Calculations on GdCuHg22Cd8S32 (P-42m) with r²SCAN+rVV10 yield a volume of 25 Å³/atom.
With r2SCAN meta-GGA, we obtain for CuZr2N3 (P63/mmc) a volume of 13 Å³/atom.
Calculations on orthorhombic ferric arsenate (FeAsO4) (C222_1, orthorhombic) with r2SCAN meta-GGA yield a volume of 16 Å³/atom. When FeAsO4 (P21/c) is measured, the volume is 12.36 Å³/atom (diffraction).
Calculations on tetragonal SrY2Al2O7 (I4/mmm, tetragonal) with r²SCAN+rVV10 yield a volume of 11 Å³/atom.